Calculated properties

HSE06 gives AlN<sub>4</sub>Sc<sub>2</sub>Y (Pm, #6) a calculated E<sub>gap</sub> of 2.83 eV.
r²SCAN predicts that Ba<sub>2</sub>F<sub>6</sub>Mg (I4/mmm, #139) (-0.75% biaxial strain parallel to (001)) has a lattice parameter a of 4.003 Å, a c of 16.51 Å, a crystal density of 5.184 g cm⁻³, a ⟨d<sub>NN</sub>⟩ of 2.239 Å, a d<sub>min</sub>(Ba–first shell) of 2.590 Å and a distance from Ba to its farthest first-shell neighbor of 3.190 Å.
HSE06 gives BaPd3Ga2 (P6/mmm) an average volume per atom of 19.4 Å^3/atom.
EAM (force field) gives PtPdAg4 (Pmmm) a Voigt–Reuss–Hill shear modulus of 42.42 GPa, a Young's modulus (Voigt–Reuss–Hill average) of 115.9 GPa, a Poisson's ratio (Voigt–Reuss–Hill average) of 0.366, an isotropic aggregate V<sub>P</sub> of 3.954 km s⁻¹, a transverse sound velocity v<sub>t</sub> of the polycrystalline aggregate of 1.819 km s⁻¹ and a Debye characteristic temperature from elastic data of 243.0 K.
optB86b-vdW gives AgAuSn<sub>4</sub> (P2/m, #10) (remark: doubtful: it includes the strain energy of another functional's geometry) a formation enthalpy of -0.04 eV per atom.
r2SCAN+SOC gives LaPtRhY (Amm2, #38) a density of electronic states g(E) within roughly 0.2 eV on either side of the Fermi level of 0.501 states/eV per atom and an average band velocity magnitude at E<sub>F</sub> of 4.849 10⁵ m/s.
r²SCAN gives CsNa2P (Pmmn) a formation enthalpy of -0.41 eV per atom.
r²SCAN gives nickel oxide (R-3m, #166) (-1.5% [11-20] uniaxial strain) a magnetization M of 0.00 μB/atom.
BEEF-vdW gives RbAu5 (P6/mmm) an average volume per atom of 23.7 Å^3/atom. Experimentally, it has a volume of 21.30 Å³/atom (diffraction).
SevenNet-l3i5 (machine-learned potential) predicts that InGaNAs (Pm) has an incompressibility of 70 GPa.
PBEsol predicts that LaO<sub>4</sub>Pt (P-1, #2) (constrained to the LaNiO<sub>4</sub> lattice) has a lowest zone-centre optic mode frequency (negative when imaginary) of 85.29 cm⁻¹.
vdW-DF3-opt2 gives S<sub>5</sub>SeTi<sub>2</sub>Zr (P3m1, #156) a density of electronic states g(E) within roughly 0.2 eV on either side of the Fermi level of 0.159 states/eV per atom.
r²SCAN gives C<sub>2</sub>Ge<sub>3</sub>Si (Imm2, #44) a density of electronic states g(E) within roughly 0.2 eV on either side of the Fermi level of 0.152 states/eV per atom.
HSE06 predicts that Al<sub>5</sub>As<sub>3</sub>In<sub>2</sub>P<sub>4</sub> (R3m, #160) has an electron effective mass m* of 0.33 m0.
PBEsol predicts that InAl2P2Sb (I-4m2) (remark: without LO-TO splitting) has a maximum zone-center phonon frequency (no LO-TO splitting) of 394 cm⁻¹.
r2SCAN+D3(BJ) gives scheelite-type ScVO4 (I41/a) (+1.5% biaxial strain in the (001) plane) a calculated E<sub>gap</sub> of 2.75 eV. When unstrained ScVO4 (I41/amd) is measured, the optical gap is 3.49 eV (77 K, lowest band of the luminescence excitation spectrum).
PBEsol+U gives BaVBiO6 (P312) an average volume per atom of 15.6 Å^3/atom.
r²SCAN predicts that Al2Sn2Se3S (Fmm2) (-1.5% uniaxial strain along [010]) has a distance from Se to its farthest first-shell neighbor of 2.426 Å and an average strain perpendicular to the loading direction of 0.468 %.
WC predicts that CdS<sub>3</sub>TeZn<sub>3</sub> (Cm, #8) has an average volume per atom of 23.0 Å^3/atom.
HISS gives HfMn<sub>3</sub>Ti<sub>2</sub>V<sub>6</sub> (Immm, #71) (ε<sub>biax</sub> = -3.6% in the (001) plane, all other strains zero) a density of electronic states g(E) within roughly 0.4 eV on either side of the Fermi level of 0.554 states/eV per atom, a strain-induced change in total energy of 57.69 meV/atom and an average in-plane stress (tensile positive) of -20.53 GPa.
PBEsol predicts that FeSnSi (I4/mmm) has an average volume per atom of 15.2 Å^3/atom.
PBEsol+DMFT gives DyMn<sub>2</sub>O<sub>6</sub> (P-31m, #162) a largest paramagnetic-state d-shell local moment at long times of 2.394 μ_B and a largest equal-time local magnetic moment of any d shell of 2.773 μ_B.
TASK predicts that HfO<sub>3</sub>Zn (R-3, #148) (remark: doubtful) has a hole effective mass m<sub>h</sub>* harmonically averaged over directions of 1.638 m0.
r2SCANh gives ClF<sub>2</sub>Rb (R-3m, #166) a calculated minimum direct energy gap of 5.066 eV.